Calculations on Cd₂MnI₅Cl in Cm (+3% uniaxial strain along [100], other dimensions held) with rVV10 yield a magnetic moment of 0.56 μB/atom. With PBEsol+DMFT, we obtain for NiSiGe in Pmn2₁ (on the lattice of PtSiGe) a maximum PM-phase persistent d-shell moment of 0.051 μB, a largest equal-time local magnetic moment of any d shell of 1.005 μB and a quasiparticle mass renormalization of 1.106. With B1WC, we obtain for cobalt phosphosulfide in Pmn2₁ (+2% uniaxial strain along [100]) a calculated band gap Eg of 1.34 eV. As measured, unstrained CoPS (pyrite-type derivative, tetragonal) has a band gap of 0.4 eV (298 K). Calculations on CoSiO3 in Pmma with TASK yield a magnetic moment of 0.60 μB/atom. With SevenNet-l3i5 (machine-learned potential), we obtain for Nb₂CuC MAX phase (remark: without LO-TO splitting) a maximum zone-center phonon frequency (no LO-TO splitting) of 478 cm⁻¹. With r2SCAN meta-GGA, we obtain for NiAgCu3 in Imm2 (-3% biaxial strain in the (001) plane) a cell volume per atom of 12.3 Å3/atom. With GFN1-xTB (tight binding), we obtain for In5P4As in I-4 a bulk modulus B of 65 GPa. With DFT-LDA, we obtain for TaNbCo2Ge2 in P-4m2 a cell volume per atom of 14.6 Å3/atom. With SevenNet-l3i5 (machine-learned potential), we obtain for Cu₄Zn₂SiGeS₈ in Pm (remark: without LO-TO splitting) a maximum zone-center phonon frequency (no LO-TO splitting) of 471 cm⁻¹. Calculations on InGa₂AlSb₄ in I4̄2m with r2SCAN+SOC yield a hole conductivity effective mass (directional harmonic mean) of 0.054 m_0. With WC, we obtain for sphalerite-type cadmium selenide (+1.5% biaxial strain in the (111) plane) a cell volume per atom of 28.8 Å3/atom. Measurements on unstrained CdSe (P63mc) find a volume of 28.05 Å³/atom (diffraction). Calculations on AgCu₃Pt₂ in P3m1 with DFT (PBEsol) yield a lowest Γ-point phonon frequency excluding acoustic modes (imaginary reported as negative) of 39.11 cm⁻¹, a basal-plane resistivity due to electron-phonon scattering at 300 K of 3.040 μΩ·cm, an e-ph resistivity at 300 K (I ∥ c) of 3.990 μΩ·cm, an electron-phonon coupling constant λ of 0.145 and an electronic MFP λe (T = 300 K) of 28.68 nm. Calculations on LaNiSb in P6₃/mmc with HSE06 hybrid DFT yield a lowest Γ-point phonon frequency excluding acoustic modes (imaginary reported as negative) of 42.27 cm⁻¹. With DFT (PBEsol), we obtain for AgTlSnCl3F3 in P1 a modulus of rigidity (Hill average) of 3.87 GPa, a Young's modulus E in the Hill approximation of 10.48 GPa, a maximum zone-centre phonon frequency ω_max of the modelled cell of 504.1 cm⁻¹, an enthalpy of mixing ΔH_mix from the P312 end members AgTlSnF₆ and AgTlSnCl₆ of -26.75 meV per atom, a Poisson's ratio (Voigt–Reuss–Hill average) of 0.356 and a polycrystalline longitudinal elastic wave velocity vl of 1.952 km/s. Calculations on AuGa₇ in Fm3̄m with PET-OMat-S (machine-learned potential) yield a cell volume per atom of 18.8 Å3/atom. Calculations on carbon disulfide in Pa3̄ with r2SCAN+D3(BJ) yield a cell volume per atom of 26.5 Å3/atom. With HSE06 hybrid DFT, we obtain for Ta₂Ti₂GeSi in P4mm a cell volume per atom of 15.8 Å3/atom. With r2SCAN meta-GGA, we obtain for TaIr₂ in Cmcm a bulk resistivity at room temperature of 39.7 μΩ·cm. With HSE06 hybrid DFT, we obtain for RbMgH2F in P4/mmm (+2.25% uniaxial strain along [110]) a calculated band gap Eg of 3.72 eV. Calculations on HfZr₂SSe₅ in P3m1 with HSE06+D3(BJ) yield a calculated band gap Eg of 0.96 eV. With DFT (PBEsol), we obtain for Ca₃W₂As₆ in I4/mmm (remark: without LO-TO splitting) a maximum zone-center phonon frequency (no LO-TO splitting) of 314 cm⁻¹. Calculations on Ga₄AlP₃As₂ in R3m with SCAN+rVV10 yield a hole conductivity effective mass (directional harmonic mean) of 0.189 m_0. Calculations on Si₂CGe in R3m with DFT (PBEsol) yield a cell volume per atom of 14.8 Å3/atom. Calculations on inverse Heusler Mn₂FeAl in F4̄3m (on the lattice of Mn2FeGa) with r2SCAN meta-GGA (remark: doubtful) yield a lowest Γ-point phonon frequency excluding acoustic modes (imaginary reported as negative) of 189.2 cm⁻¹. With DFT-LDA, we obtain for Ga₃AlP₂As₂ in Pmm2 a cell volume per atom of 21.0 Å3/atom. Calculations on ZrMo₂SiC₄ in P3m1 with PET-OMat-S (machine-learned potential) yield a ΔEf of 0.09 eV per atom. With rev-vdW-DF2, we obtain for WPt₂Ni in I4/mmm (on the lattice of TaPt2Ni) a calculated band gap Eg of 0.00 eV. With HSE06 hybrid DFT, we obtain for CsCu₃SSe in P3m1 a bulk modulus B of 13 GPa. With r2SCAN meta-GGA, we obtain for In₄N₂PAs in Pm (remark: without LO-TO splitting) a maximum zone-center phonon frequency (no LO-TO splitting) of 499 cm⁻¹. Calculations on BaSrPtSi in R3m (on the lattice of BaSrPtGe) with r2SCAN meta-GGA (remark: doubtful: two programs disagree under PBEsol) yield an intraband plasma energy for polarisation parallel to the c axis of 0.538 eV and a ρλ figure of merit for c-axis transport of 327.1 10⁻¹⁶ Ω m². Calculations on In₂S₂BrI in Cm with rVV10 yield a cell volume per atom of 30.8 Å3/atom. Calculations on RbLiCdTe2 in I-4m2 with PET-OMAD-S (machine-learned potential) yield a lowest Γ-point phonon frequency excluding acoustic modes (imaginary reported as negative) of 52.04 cm⁻¹, a Tr(κL)/3 at 300 K of 0.780 W/m·K, a 300 K lattice thermal conductivity (LTC) transverse to the c axis of 0.944 W/m·K, a κph ∥ c at 300 K of 0.452 W/m·K and an average lattice thermal conductivity of the isotopically pure crystal at 300 K of 0.791 W/m·K.